Computed values

ZnPtTa (Cmcm)
functional: a learned potential, which relaxed it where DFT didn't
volume, as a learned potential alone relaxes it: 15.89 Å³ per atom
formation energy, as a learned potential alone relaxes it: -0.390 eV per atom
energy above rivals, as a learned potential alone relaxes it: 129 meV per atom

Sm2ONBr (P3m1)
functional: r2SCAN
volume: 20.0 Å³ per atom

CsHBr2 (Pnma)
functional: r2SCAN+rVV10
energy of formation: -1.20 eV per atom

MgZn(SeO3)2 (P21/c)
functional: r2SCAN
highest vibration at Γ, without the longitudinal shift: 790 cm⁻¹
strongest Raman line between 700 and 1400 cm⁻¹: 752 cm⁻¹
scattering efficiency of the strongest Raman line between 700 and 1400 cm⁻¹: 616.7 10⁻⁹ per cm and steradian
scattering efficiency of all the Raman lines between 700 and 1400 cm⁻¹, longitudinal ones aside: 633.4 10⁻⁹ per cm and steradian
share of the strongest Raman line between 700 and 1400 cm⁻¹ in the spectrum's area: 57 %

Tl2Cu2HfTe4 (P42/mcm)
functional: HSE06
theoretical least direct gap: 1.28 eV

ThLuAsS (R3m)
functional: r2SCAN
resistivity at 300 K: 42.1 μΩ cm

NiAs-type BiRh (P6_3/mmc)
functional: r2SCAN
density: 12.32 g/cm³
energy above competing phases: -27 meV/atom
cohesive energy: 4.05 eV/atom
states at Fermi level: 0.59 per eV per atom
experiment: density 12.5 g/cm³ (X-ray)

In2Mg (Cmmm)
functional: r2SCAN
density: 5.91 g/cm³
energy above competing phases: 20 meV/atom
cohesive energy: 2.26 eV/atom
states at Fermi level: 0.40 per eV per atom

InS (C2/m)
functional: r2SCAN+rVV10
electron mass in the lightest direction: 0.20 mₑ
electron mass in the heaviest direction: 0.49 mₑ
density-of-states mass of the electrons: 0.55 mₑ
electrons' distance to the next band at their edge: 2.05 eV
electrons' least distance to the next band, among the states near their edge: 1.86 eV
hole mass in the lightest direction: 0.27 mₑ
experiment: InS (orthorhombic, Pnnm): electron mass 0.4 m_e

K2TeSe2 (Immm)
functional: r2SCAN
electronic permittivity: 7.26
lowest optical vibration at Γ: -25 cm⁻¹
highest vibration at Γ, with the longitudinal shift: 187 cm⁻¹

BiSeBr (Pnma)
functional: r2SCAN+D4
density: 6.71 g/cm³
energy above competing phases: -21 meV/atom
experiment: density 6.94 g/cm³ (298 K, X-ray)

Hf4Cs8SbF21 (P3m1)
functional: r2SCAN
remark: without LO-TO splitting
top optical phonon: 576 cm⁻¹

TaCuTl2Se4 (Fddd)
functional: PBE
electron mass in the lightest direction: 0.70 mₑ
electron mass in the heaviest direction: 1.65 mₑ
density-of-states mass of the electrons: 1.32 mₑ
electrons' distance to the next band at their edge: 0.04 eV
electrons' least distance to the next band, among the states near their edge: 0.00 eV
hole mass in the lightest direction: 0.86 mₑ

InBiTeSe2 (P6_3mc), NSP calculation
functional: HSE06+D3
energy of formation: -0.47 eV per atom

PtIn (P6/mmm)
functional: PBEsol
phonon-limited resistivity at 300 K along the best direction: 2.80 μΩ cm
ratio of the highest to the lowest resistivity by direction: 14.15
phonon-limited resistivity at 77 K by Ziman's formula: 1.47 μΩ cm
rise of the phonon-limited resistivity with temperature at 300 K: 0.35 % per K
Drude lifetime of the electrons at 300 K: 21.3 fs
plasma energy in PBEsol: 5.59 eV

SnCo3MnTi (P3m1)
functional: r2SCAN
energy of formation: -0.29 eV per atom

Li6SiSb (P4/mmm)
functional: anisotropic Eliashberg theory in PBEsol
superconducting temperature by anisotropic Eliashberg theory: 0.0 K

HgNa2SiTe4 (I-42m)
functional: r2SCAN+rVV10
net moment: 0.00 μB per atom

AlB2-type Ga2Ca
functional: r2SCAN
share of sunlight that a flat surface absorbs: 50 %
plasmonic quality −ε1/ε2 at 555 nm: 0.44
reflectance at 555 nm: 55 %
transmittance of daylight through a film 10 nm thick: 29 %
contrast of the reflectance between polarisations at 555 nm: 25 points
ratio of the second-greatest to the greatest of the three principal plasma energies: 1

Heusler Cu2ZrAl (Fm-3m)
functional: PBEsol
logarithmic mean energy of the phonons that couple: 12.3 meV
London penetration depth without defects: 43 nm
coherence length without defects: 5388 nm
product of λ and the phonons' mean square energy: 107 meV²

Ti2K2O5 (C2/m)
functional: HSE06, of the electrons alone, at long wavelengths
birefringence: 0.083
refractive index: 1.770

Rh2B (Pnma)
functional: r2SCAN, from the optical spectrum
plasma energy of the free electrons: 3.28 eV

NbLi2KS4 (I-42m)
functional: an independent-particle absorption spectrum (r2SCAN+D3, shifted to HSE06's gap)
photon energy at which absorption reaches 1 per μm: 3.04 eV
electronic permittivity by independent particles: 5.03
spread of the onset of absorption between polarisations: 0.09 eV
theoretical height of the onset of absorption above the band gap: 0.01 eV

NbCu2NaS4 (P-42m)
functional: r2SCAN+rVV10
energy of formation: -0.86 eV per atom

VMnTl2Cl6 (Fm-3m)
functional: r2SCAN+U+rVV10
density: 4.93 g/cm³
energy above competing phases: 26 meV/atom

NaIBr2 (R-3m)
functional: r2SCANh
volume: 37.1 Å³ per atom

HfN (P6_3/mmc), substrate: GaN(0001)
functional: r2SCAN
strain at the best simple match to GaN(0001): 0.4 %
strain at the best match to GaN(0001) that keeps its symmetry: 0.4 %
strain at the best simple match to GaN(0001) that keeps its symmetry: 0.4 %
smallest cell that fits GaN(0001) within 2%: 9.00 Å²

WAl3 (C2/m)
functional: r2SCAN
net moment: 0.00 μB per atom

ZnNaRbTe2 (C2/c)
functional: r2SCAN+rVV10
density: 4.11 g/cm³
energy above competing phases: 35 meV/atom
cohesive energy: 2.65 eV/atom

LaAlSn2 (Cmcm)
functional: r2SCAN
volume: 26.1 Å³ per atom

covellite CuS (P63/mmc)
functional: r2SCAN+rVV10
volume: 16.6 Å³ per atom
experiment: volume 17.01 Å³/atom (diffraction)

ordered Mg0.25Hg0.25Cd0.5 (I4/mmm)
functional: r2SCAN
net moment: 0.00 μB per atom